We ran vdW-DF-cx on the (100) surface of IrCuAl4 (I422, No. 97) (t_film = 6.1 Å) and found that its calculated electronic band gap is 0.00 eV. We ran PBE0@PBE on the (111) surface of Ca2OsH6 (Fm-3m, No. 225) (t_film = 16.5 Å) and found that its calculated electronic band gap is 4.53 eV. We ran HSE06@PBE on a free-standing 2D crystal of LiSbO2 (P4mm, No. 99) (layer count 1) and found that its calculated electronic band gap is 3.19 eV. We ran HSE06@PBE on a free-standing 2D crystal of InGaS2 (P-3m1, No. 164) (layer count 1) and found that its calculated electronic band gap is 2.83 eV. We ran HSE06+D3(BJ) on a sheet of Sb4Se3Te3 (Cm) (2 layers) and found that its calculated electronic band gap is 0.55 eV. Experimentally, bulk Sb2Se1.5Te1.5 (alloy) has an optical gap of 0.09 eV (optical properties). When a free-standing 2D crystal of Bi3SbO2S4 is calculated with HSE06+D3(BJ), the calculated electronic band gap is 2.71 eV. When SnPbGe2 (R3m) is calculated with PBE+D3(BJ), the calculated electronic band gap is 0.00 eV. We ran HSE06@PBE on HfSe2 (C2/m, No. 12) and found that its calculated electronic band gap is 0.99 eV. In experiments on HfSe2 (P-3m1), the band gap is 1.24 eV (300 K, transmittance and thermoreflectance). We ran PBE on TaNb2Sb (Ama2) and found that its calculated electronic band gap is 0.00 eV. When CsZnBr3 (P63/mmc) is calculated with HSE06@PBE, the calculated electronic band gap is 4.54 eV. When the (010) surface of Ag2S (Cmcm) (3.5 Å film) is calculated with HSE06@PBE, the calculated electronic band gap is 3.40 eV. When bulk Ag2S (α) is measured, the band gap is 0.9 eV (bulk, approximate). When FePd (R-3m, No. 166) is calculated with LDA, the calculated electronic band gap is 0.00 eV. When LaYAl2O6 (R32) is calculated with GW (G0W0@PBE), the calculated electronic band gap is 6.92 eV. When a free-standing 2D crystal of ZrSSe (P3m1, No. 156) (3 ML) is calculated with PBE+D3(BJ), the calculated electronic band gap is 0.48 eV. Experiment gives ZrSSe (P-3m1) a band gap of 1.46 eV (single crystal, n-type, approximate). We ran HSE06@PBE on the (11-20) surface of Cd3Se2Te (P3m1, No. 156) (t_film = 6.7 Å) and found that its calculated electronic band gap is 2.10 eV. We ran PBE on the (110) surface of MnNiAs (F-43m) (8.0 Å film) and found that its calculated electronic band gap is 0.00 eV. We ran PBEsol on Li2Pd4BiAsO8 (P4mm, No. 99) and found that its calculated electronic band gap is 0.39 eV. When Al5InP2As3Sb (Cm, No. 8) is calculated with B3LYP, the calculated electronic band gap is 2.15 eV. We ran LDA on the (11-20) surface of B2NP (R3m, No. 160) (t_film = 4.3 Å) and found that its calculated electronic band gap is 0.00 eV. We ran WC on a film, in (0001) orientation, of Ag2In3 (thickness ≈ 12 Å, Al substituted for the outermost In) and found that its calculated electronic band gap is 0.00 eV. We ran PBE on the (100) surface of GaAlN2 (Pmn2_1, No. 31) (t_film = 4.8 Å) and found that its calculated electronic band gap is 1.55 eV. When the (110) surface of ScInN2 (P4/mmm, No. 123) (t_film = 11.5 Å) is calculated with LDA (remark: doubtful: the gap is so narrow that the bands may be crossed or inverted), the calculated electronic band gap is 0.13 eV. We ran LDA on the (10-10) surface of HfN (P63/mmc) (8.2 Å film) and found that its calculated electronic band gap is 0.00 eV. In experiments on bulk HfN (Fm-3m), the band gap is 0 eV (a metal, no gap). We ran PBE+D3(BJ) on a free-standing 2D crystal of ReSTe (R3m, No. 160) (layer count 1) and found that its calculated electronic band gap is 0.00 eV.